Computed values

compound  symmetry  system  measured  theory  remark  calculated energy band gap [eV]
NbWCo₄  F-43m, cubic  -  -  DFT (LDA)  -  0.0
ScTaS₄  P2/m, monoclinic  +1.6% equibiaxial strain in (100)  -  HISS+SOC  -  1.2
La₂AsBr₂  P-3m1, trigonal  -  -  rev-vdW-DF2  -  0.0
Ga₂O₃ (gallium oxide)  Pnma, orthorhombic  +1.5% axial strain in the [100] direction  unstrained Ga2O3 (C2/m): band gap = 4.9 eV (bulk)  TPSSh  -  2.6
Ca₃Y₂MoO₉  P-3m1, trigonal  -  -  DFT-HSE06  -  3.4
1T-PdSe2  P-3m1  +2.4% uniaxial strain along [0001], other dimensions held  unstrained PdSe2 (layered pentagonal, Pbca): band gap = 0.5 eV (optical transmission and reflection)  DFT-r2SCAN  -  0.0
V₈N  P4₂/mnm, tetragonal  -  -  PBEsol+DMFT  -  0.0
Zr4S5Te3  Pm  on the lattice of Pt4S5Te3  -  HSE06+D3(BJ)  -  0.0
KPH  P1, triclinic  -1.5% axial strain in the [100] direction  -  DFT-PBEsol  -  1.7
Sc₃Co₂Zn  P4/mmm, tetragonal  NSP calculation  -  DFT-r2SCAN  -  0.0
TlSbTe₂ (thallium antimony telluride)  R-3m, rhombohedral  under 3 GPa  -  SCAN0  doubtful: the run may have ended in a false, metastable or unconverged electronic or spin state  0.2
CH₄N₂O  Pnma, orthorhombic  -  -  DFT (LDA)  -  5.0
MgAgCl₃  R-3, rhombohedral  -  -  DFT-HSE06  -  4.6
ordered Ga₀.₄In₀.₆N  I4/mmm, tetragonal  -  -  DFT-HSE06  -  0.9
Sn₄N₅  C2/m, monoclinic  -  -  DFT-HSE06  -  0.0
PdAgZnAl  P-43m, cubic  -  -  BEEF-vdW  -  0.0
Mg2HfGeO6  R3  -  -  DFT-HSE06  -  5.9
La₅Ag₄Cd  P4/mmm, tetragonal  -  -  DFT-r2SCAN  -  0.0
ordered In₀.₇₅Ga₀.₂₅As₀.₅Sb₀.₅  Amm2, orthorhombic  -  -  DFT-r2SCAN  -  0.0
Be₂F₃I  Cm, monoclinic  +1% axial strain in the [010] direction  -  r2SCAN+D3(BJ)  -  5.5
Sr4Au3Sb  I4/mmm  -2% biaxial strain in the (001) plane  -  HSE12s+SOC  -  0.0
Sn2ZnCdTe4  P3m1  +2% biaxial strain in the (0001) plane  -  DFT-HSE06  -  0.6
HfZrTaTe₆  Cm, monoclinic  -  -  HISS  -  0.0
Al₅AgSeS₇  R3m, rhombohedral  -  -  mTASK  -  3.0